Simulation summary

wurtzite InN, -1.5% isotropic strain within the (10-10) plane; r2SCAN; E_strained − E_unstrained 5.277 meV atom⁻¹; average in-plane stress (tensile positive) -3.448 GPa
ordered In0.75Al0.25N (P3m1); GFN1-xTB (tight binding); volume per atom 16 A^3/atom
AlCu2InO4 (C2/m); PBEsol; avg. NN distance at the Al site (6 neighbors) 1.953 Å
ordered Mg0.25Zn0.75O (P3m1), -3.6% isotropic strain within the (11-20) plane; AM05; calculated Eg^dir 1.267 eV; vs experiment: Mg0.25Zn0.75O (alloy, P63mc): band gap = 3.83 eV (film, optical absorption)
CsCaMnF6 (Imma); PBE+U; lattice parameter a 7.882 Å; unit cell dimension b 8.115 Å; lattice constant c 10.51 Å
CsKSnCl6 (F-43m), uniaxial strain ε = -2.4% along [001]; PBE; calculated E_gap 2.4 eV
orthorhombic CsCaI3 (Pnma); revPBE; calculated Eg^dir 3.739 eV
PbHg4S5 (Imm2), +1% isotropic strain within the (100) plane; PBE; lattice parameter a 4.250 Å; unit cell dimension b 22.26 Å; lattice constant c 6.113 Å; ρ 6.717 g/cm3; average nearest-neighbour interatomic distance 2.626 Å; shortest S nearest-neighbour distance 2.591 Å
t-HfO2, uniaxial strain ε = +1.6% along [100]; r2SCAN (remark: without LO-TO splitting); highest-frequency Γ mode without LO–TO splitting 673 cm⁻¹; vs experiment: unstrained HfO2 (P21/c): highest zone-centre phonon = 773 cm⁻¹ (Raman scattering)
ordered AlSb0.25As0.75 (P-43m), +1.5% isotropic strain within the (001) plane; PBE; volume per atom 26 A^3/atom
MgCdSn2O6 (R3), +1.5% isotropic strain within the (10-10) plane; PBEsol; electron effective mass m* 0.22 m0
Ti2Si3C5 (P3m1), +1.6% uniaxial strain along [1-100]; MACE-MPA-0 (machine-learned potential); volume per atom 12 A^3/atom
Ta2O5 (Cmmm); r2SCAN+rVV10; calculated E_gap 2.6 eV; vs experiment: Ta2O5 (phase not stated): band gap = 3.9 eV
kesterite-type Cu2HgSnS4; PBE; volume per atom 22 A^3/atom
Ti2Ru3RhAl2 (P4/mmm), -1% biaxial strain in the (001) plane; PET-OMAD-S (machine-learned potential); E_strained − E_unstrained 3.419 meV atom⁻¹; average in-plane stress (tensile positive) -4.011 GPa
ordered Cd0.75Zn0.25Te (Cm), -1.5% isotropic strain within the (001) plane; r2SCAN; hole effective mass (harmonic mean over directions) 0.266 m0; E_strained − E_unstrained 3.087 meV atom⁻¹; average in-plane stress (tensile positive) -0.909 GPa